Simulation summary

LDA gives ordered W₀.₅Mo₀.₅SSe (space group #6) (+3% biaxial strain in the (001) plane) a calculated direct band gap of 1.065 eV. As measured, W0.5Mo0.5SSe (alloy, P63/mmc) has an optical gap of 1.74 eV (nanostructure, UV-Vis absorbance).
HSE06@PBE gives Ge4NF4Cl (space group Cm) a calculated direct band gap of 3.559 eV.